{"formula": "Au5CuY6", "sg": "Cmmm", "xc": "r2SCAN", "reflectance at 450 nm [%]": 31, "reflectance at 550 nm [%]": 36, "reflectance at 633 nm [%]": 50, "reflectance at 650 nm [%]": 55}
{"formula": "Zn2Ag10Ca", "sg": "Fmmm", "xc": "r2SCAN", "volume per atom [A^3/atom]": 18.2}
{"formula": "PtFr2P2", "sg": "Cmcm", "xc": "r2SCAN+SOC", "hole-band spin splitting [meV]": 0.00, "coefficient α of the SOC-induced valence-band spin splitting [eV Å]": 0.00, "spin splitting of the conduction band [meV]": 0.00, "spin-splitting coefficient α_CB [eV Å]": 0.00}
{"formula": "Sb4O5F2", "sg": "P21/c", "xc": "r2SCAN+SOC", "hole-band spin splitting [meV]": 0.00, "coefficient α of the SOC-induced valence-band spin splitting [eV Å]": 0.00, "spin splitting of the conduction band [meV]": 0.00, "spin-splitting coefficient α_CB [eV Å]": 0.00}
{"formula": "AlZn", "sg": "P4/nmm", "xc": "r2SCAN", "free-carrier plasma energy without interband screening [eV]": 10.40, "minimum Drude plasma frequency over polarization directions [eV]": 9.02, "lowest plasmon energy ħω_pl [eV]": 14.36, "plasmonic figure of merit −ε′/ε″ at 633 nm": 0.62, "solar absorptance at zero transmittance [%]": 13, "visible light transmission (VLT) through a 10 nm film [%]": 8}
{"formula": "Ir2Np", "sg": "Fd-3m", "xc": "r2SCAN", "Fermi-level DOS including spin-orbit effects [per eV per atom]": 1.25}
{"formula": "Na4MnPu3S8", "sg": "R-3m", "xc": "r2SCAN", "calculated E_gap [eV]": 0.00}
{"formula": "CoW", "sg": "P63/mmc", "xc": "r2SCAN", "first-neighbor distance r(Co–Co) [Å]": 2.29, "shortest W–Co distance [Å]": 2.42, "first-neighbor distance r(W–W) [Å]": 2.71}
{"formula": "PtRh6Ni", "sg": "P4/mmm", "xc": "r2SCAN", "Ni magnetic moment [Bohr magnetons]": 1.08, "Pt magnetic moment [Bohr magnetons]": 0.30}
{"formula": "BiPt9Y2", "sg": "P4/mmm", "xc": "r2SCAN", "free-carrier plasma energy without interband screening [eV]": 3.06, "minimum Drude plasma frequency over polarization directions [eV]": 2.86, "lowest plasmon energy ħω_pl [eV]": 12.77, "solar absorptance at zero transmittance [%]": 43, "visible light transmission (VLT) through a 10 nm film [%]": 16, "bandwidth of hyperbolic dispersion [eV]": 0.00}
{"formula": "PaK2Cl4F2", "sg": "C2/m", "xc": "r2SCAN+rVV10", "electron effective mass along b [m₀]": 3.0}
{"formula": "AuMo2Nb3", "sg": "P4/mmm", "xc": "r2SCAN", "Nb-4d N(E_F) per eV per Nb atom": 1.07, "Mo-4d N(E_F) per eV per Mo atom": 0.63, "Au-5d N(E_F) per eV per Au atom": 0.31}
{"formula": "Ti4NSe5", "sg": "C2/m", "xc": "r2SCAN", "ε_2 at 0.5 eV excluding the intraband (Drude) term": 9.9, "ε_2 at 0.75 eV excluding the intraband (Drude) term": 11, "ε_2 at 1 eV excluding the intraband (Drude) term": 14, "ε_2 at 1.25 eV excluding the intraband (Drude) term": 19, "ε_2 at 1.5 eV excluding the intraband (Drude) term": 19, "ε_2 at 2 eV excluding the intraband (Drude) term": 15}
{"formula": "Be2Rb3F8", "sg": "R-3m", "xc": "r2SCAN", "ε_2 at 3 eV excluding the intraband (Drude) term": 0.04, "ε_2 at 5 eV excluding the intraband (Drude) term": 0.00}
{"formula": "C18H14OS2", "sg": "P-1", "xc": "r2SCAN+rVV10", "shortest C–H distance [Å]": 1.08, "first-neighbor distance r(C–C) [Å]": 1.37, "shortest C–O distance [Å]": 1.37, "shortest C–S distance [Å]": 1.71}
{"formula": "strontium niobium oxynitride", "sg": "Ima2", "xc": "HSE06", "calculated E_gap [eV]": 1.37, "experimental value": "SrNbO2N (alloy, I4/mcm): band gap = 1.9 eV (optical absorption edge)"}